Computed values

copper(I) hydride [P6_3mc, #186] was studied in r2SCAN+rVV10, where its volume per atom equals 7.8 Å³/atom. Experimentally, CuH (P63mc) has a volume of 8.36 Å³/atom (diffraction). mercury dichloride [Pnma, #62] was studied in PBE+D3, where its calculated smallest direct gap equals 2.78 eV. Experimentally, it has a band gap of 4.4 eV. beta-germanium(IV) nitride [P6_3/m, #176] was studied in vdW-DF2, where its calculated band gap E_g equals 1.06 eV. B2 NiGa [Pm-3m] was studied in AM05, where its formation energy from the elements equals -0.44 eV/atom. Measurements on NiGa (Pm-3m) find a formation enthalpy of -91 kJ/mol (B2). europium(II) oxide [Fm-3m, #225] was studied in r2SCANh, where its Debye temperature equals 357 K. In the lab, EuO (Fm-3m) shows a Debye temperature of 353 K. Within optB86b-vdW, Bi2Fe4O9 [Pbam] is found to have a spin magnetic moment of Fe of 3.46 Bohr magnetons and a spin magnetic moment of O of 0.34 Bohr magnetons. When Bi2Fe4O9 (Pbam) is measured, the ordered moment is 3.52 μB (single crystal, for Fe, 15 K, single-crystal neutron diffraction). RhAs3 [Im-3] was studied in vdW-DF-cx, where its G_iso equals 77.5 GPa, its E_iso equals 194 GPa, its ν (polycrystalline) equals 0.248, its elastic stiffness constant C11 equals 242 GPa, its elastic stiffness constant C12 equals 71.4 GPa and its elastic stiffness constant C13 equals 71.4 GPa. diamond-cubic germanium [Fd-3m, #227] was studied in PBE0, where its unit-cell parameter a equals 5.677 Å. In experiments on it, a = 5.658 Å (cubic). stibnite antimony(III) sulfide [Pnma, #62] was studied in PBEsol, where its formation energy from the elements equals -0.30 eV/atom. Experiment gives it a formation enthalpy of -157.7 kJ/mol (298 K). Within optB88-vdW, titanium monoboride [Pnma, #62] is found to have a volume per atom of 10.6 Å³/atom. In experiments on it, the volume is 10.67 Å³/atom (diffraction). TlSe-type thallium monosulfide was studied in r2SCAN, where its formation energy from the elements equals -0.33 eV/atom. As measured, it has a formation enthalpy of -52.72 kJ/mol, or -0.2732 eV/atom (298 K). Within BEEF-vdW, Cs2In2Te6O16 [P-1, #2] is found to have a formation energy from the elements of -1.30 eV/atom. Within HSE06+D3, MnP-type cobalt monophosphide is found to have a G_iso of 136 GPa, an E_iso of 342 GPa, a ν (polycrystalline) of 0.252, an elastic stiffness constant C11 of 446 GPa, an elastic stiffness constant C12 of 150 GPa and an elastic stiffness constant C13 of 116 GPa. NaI [Fm-3m] was studied in LAK, where its bulk modulus K equals 19 GPa. Measurements on it find a bulk modulus of 15.1 GPa (NaCl structure, 298 K, adiabatic). Within HSE06+D3, Y2Fe14B [P42/mnm] is found to have a volume per atom of 13.6 Å³/atom. Experimentally, Y2Fe14B (P42/mnm) has a volume of 13.54 Å³/atom (diffraction). BiCu3S3 [P212121] was studied in B3LYP (remark: the highest polar mode's), where its frequency of the q = 0 transverse optical mode equals 327 1/cm. C15 TaV2 [Fd-3m] was studied in rVV10, where its unit-cell parameter a equals 7.162 Å. Experimentally, it has a = 7.16 Å (diffraction). ZnHo2BaO5 [Pnma, #62] was studied in BLYP (remark: of the electrons alone, at long wavelengths), where its refractive index n equals 2.10 and its optical anisotropy Δn equals 0.0224. rock salt rubidium iodide [Fm-3m, #225] was studied in BEEF-vdW, where its G_iso equals 5.23 GPa, its E_iso equals 13.3 GPa, its ν (polycrystalline) equals 0.273, its elastic stiffness constant C11 equals 23.8 GPa, its elastic stiffness constant C12 equals 2.8 GPa and its elastic stiffness constant C13 equals 2.8 GPa. Measurements on it find a shear modulus of 5.02 GPa (rock salt, 300 K, Hill average of measured single-crystal constants, ultrasonic pulse), a Young's modulus of 13.04 GPa (NaCl structure, polycrystal, 298 K, Voigt-Reuss-Hill average of single-crystal constants, from single-crystal elastic constants), a Poisson's ratio of 0.303 (rock salt, 298 K, Hill average of measured single-crystal constants, ultrasonic pulse), a C11 of 25.85 GPa (rock salt, single crystal) and a C12 of 3.82 GPa (cubic, single crystal, 300 K). Within PBE+D3, Cu2PbO2 [C2/c, #15] is found to have a unit-cell parameter a of 8.121 Å, a lattice parameter b of 8.188 Å, a unit-cell edge length c of 6.108 Å and an angle between the a and c axes of 133.04 deg. Experimentally, it has a = 8.223, b = 8.289, c = 6.015 Å (diffraction, on the paper's own axes). Within r2SCAN+D3, europium hexaboride [Pm-3m, #221] is found to have a net spin moment of 0.98 Bohr magnetons per atom. In experiments on it, the saturation moment per atom is 1 μB (cubic hexaboride). SnSr2S3F2 [Pnma, #62] was studied in vdW-DF2, where its volume per atom equals 22.6 Å³/atom. Experiment gives it a volume of 20.79 Å³/atom (diffraction). Within optB86b-vdW, manganese metasilicate clinopyroxene is found to have an elastic stiffness constant C33 of 234 GPa, an elastic stiffness constant C44 of 53.2 GPa and an elastic stiffness constant C66 of 41.2 GPa. Within r2SCAN+D3, β-pyrochlore Os2CsO6 is found to have a unit-cell parameter a of 10.134 Å. Measurements on it find a = 10.148 Å (beta-pyrochlore, cubic, 300 K, powder XRD).